First-principles data

When LiAlSeS in No. 9 is calculated with a calculation of effective masses (r²SCAN on HSE06's structure, without spin-orbit coupling), the average hole effective mass is 1.96 mₑ, the electron effective mass for density of states calculations is 0.42 mₑ, the lightest principal electron mass is 0.39 mₑ, the electron effective mass in the heaviest direction is 0.50 mₑ, the CB to CB+1 separation ΔE at the CBM k-point is 0.49 eV and the valence-band DOS effective mass is 4.24 mₑ. We ran r²SCAN+rVV10 on TlReO4 (thallous perrhenate) in No. 62 and found that its calculated density is 7.43 g cm⁻³, its formation energy ΔEcp relative to the most competing phases is 6 meV atom⁻¹ and its cohesion energy is 5.28 eV per atom. In the lab, TlReO4 (phase not stated) shows a density of 6.89 g/cm³. We ran DFT (r2SCAN) on AgFeSe2 in P-4m2 and found that its total magnetic moment per atom is 0.0 μ_B/atom. When K3Pd2AuH7 in No. 47 is calculated with r²SCAN+rVV10, the formation enthalpy is -0.2 eV per atom. We ran BEEF-vdW on Ti3CdB4 in No. 166 (compare: mixture) and found that its BEEF-vdW formation energy is -0.789 eV per atom, its BEEF-vdW ensemble standard deviation of the formation energy is 0.079 eV per atom, its spread in the energy relative to the mixture of competing phases is 15 meV atom⁻¹ and its ensemble fraction with E < E(competing-phase mixture) is 2 %. When SrPdO2 in No. 123 is calculated with DFT (PBEsol), the mean atomic volume is 14 Å3/atom. We ran r²SCAN, of the electrons alone, at long wavelengths on KNb(BO3)2 in No. 167 and found that its optical birefringence is 0.318 and its refraction index is 1.860. When Sr4Ga3GeN2 in No. 6 is calculated with r²SCAN+rVV10, the mean atomic volume is 23 Å3/atom. When Ba2PdZrO6 in No. 225 is calculated with DFT (r2SCAN), the calculated density is 6.87 g cm⁻³, the formation energy ΔEcp relative to the most competing phases is 9 meV atom⁻¹ and the cohesion energy is 5.71 eV per atom. We ran r²SCAN+D4 on tetragonal cuprous iodide and found that its minimum splitting between the top two valence bands near the VBM is 0.00 eV, its lowest hole effective mass in any crystal direction is 0.67 mₑ, its mh* along the heaviest direction is 1.35 mₑ, its vertical energy spacing from the valence band edge to the next band below is 0.00 eV and its mean valence-band hole mass parallel to the layers is 0.67 mₑ. Experiment gives CuI (γ, F-43m) a hole mass of 1.4 m_e. When Li4ZnP2 in No. 166 is calculated with a learned potential, at 300 K with vibrations, on a structure that the potential relaxed and DFT didn't, the finite-temperature volume V at 300 K (MLIP, vibrations included) is 14.58 Å3/atom. We ran r²SCAN+rVV10 on Rb2SeI2Br4 in I4/m and found that its mean atomic volume is 35 Å3/atom. When RaAgO2 in P4/mmm is calculated with PBEsol with the coupling to phonons, the electronic heat capacity coefficient γel is 2.50 mJ/(mol K²). We ran DFT (r2SCAN) on RuMo2Se4 in No. 2 and found that its calculated density is 6.64 g cm⁻³, its formation energy ΔEcp relative to the most competing phases is -33 meV atom⁻¹ and its cohesion energy is 4.63 eV per atom. We ran DFT (r2SCAN) on RbAsF6 (rubidium hexafluoroarsenate(V)) in No. 148 and found that its calculated density is 3.77 g cm⁻³ and its formation energy ΔEcp relative to the most competing phases is -259 meV atom⁻¹. We ran hybrid DFT (HSE06) on ZnSnS2 in P3m1 and found that its calculated electronic band gap is 1.4 eV. We ran DFT (r2SCAN) on V2O3(SO4)2 in P21/c and found that its mean atomic volume is 14 Å3/atom. Measurements on it find a volume of 13.47 Å³/atom (diffraction). When Zr3P2Te in No. 166 is calculated with DFT (PBEsol), the calculated density is 6.48 g cm⁻³ and the total density of states (TDOS) at EF is 0.42 per eV per atom. When RhAlSi in No. 62 is calculated with DFT (r2SCAN), the calculated density is 6.07 g cm⁻³, the formation energy ΔEcp relative to the most competing phases is 137 meV atom⁻¹, the cohesion energy is 5.21 eV per atom and the total density of states (TDOS) at EF is 0.41 per eV per atom. We ran DFT (PBE) on Sc3H2CO in No. 160 and found that its calculated density is 3.63 g cm⁻³, its formation energy ΔEcp relative to the most competing phases is 37 meV atom⁻¹, its cohesion energy is 5.32 eV per atom and its total density of states (TDOS) at EF is 0.27 per eV per atom. We ran DD-r²SCANH with spin-orbit coupling on LiMg2InS4 in P2/m and found that its bandgap difference (lowest direct − fundamental, DD-r2SCANH) is 0.20 eV. We ran DFT (r2SCAN) on PbHgF6 in No. 148 and found that its mean atomic volume is 16 Å3/atom. When ReBeB4 in P-6m2 is calculated with the learned potential PET-MAD, at its own relaxed structure and not DFT's, the equilibrium volume predicted by a machine-learned interatomic potential is 8.03 Å3/atom, the E_f (MLIP energies, MLIP-relaxed geometries) is -0.160 eV per atom and the machine-learned force field energy above the hull of competing phases at MLFF-optimised geometries is 121 meV atom⁻¹. When SrMg2F6 in P-31m is calculated with DFT (r2SCAN), the shear modulus is 33 GPa and the Young's modulus is 87 GPa.